[GGA-PBEsol] AlB2-type CaGa2 (space group P6/mmm), (11-20) surface, 10.8 Å film: WF = 4.03 eV
[GGA-PBEsol] palladium monosilicide (PdSi) (space group Pmmn): ΔE_f = -0.59 eV/atom [experimental value: PdSi (Pnma): formation enthalpy = -57.8 kJ/mol]
[HSE06@PBE] quartz (silicon dioxide) (space group P3₂21): calculated energy gap = 7.67 eV [experimental value: band gap = 8.9 eV (hexagonal, direct)]
[GGA-PBEsol] GeGa2Te4, neutral Te vacancy (next to 6 Ga) in a sheet, 28-atom cell, from the pure elements: E_f = 0.97 eV
[r2SCAN meta-GGA] TiPtSe3Te, sheet: DOS within ~0.4 eV of E_F = 0.172 states/eV per atom
[GGA-PBEsol] ditantalum carbide (Ta₂C), (10-10)-cut slab, roughly 8 Å in thickness, outermost Ta sites occupied by V: WF = 3.44 eV
[PET-OMat-S+D3(BJ) (machine-learned potential)] gamma-GaSe (space group R3m): V/N = 24.5 Å³/atom [experimental value: GaSe (P63/mmc): volume = 24.24 Å³/atom (diffraction)]
[PBE+D3(BJ)] In₂SeS (space group R3m), ultrathin sheet, 1L nanosheet: calculated direct band gap = 1.807 eV
[SCAN] Ge₂SSe, neutral sulfur-on-selenium antisite (S_Se) in a sheet, 32-site supercell: calculated largest spacing between adjacent energy levels near the Fermi level = 1.587 eV, calculated HOMO-LUMO energy gap ΔE_HL = 1.587 eV
[HSE06+D3(BJ)] phenacite-type germanium(IV) nitride, (0001) face, slab thickness = 7.8 Å: calculated direct band gap = 1.802 eV
[GGA-PBEsol] VTaC₂ (space group R-3m), (10-10) face, slab thickness = 5.3 Å: DOS within ~0.2 eV of E_F = 0.498 states/eV per atom
[GGA-PBE] Rb₂Sn₂O₃ (space group R-3m): highest Γ-point phonon frequency of the simulation cell = 640.5 cm^-1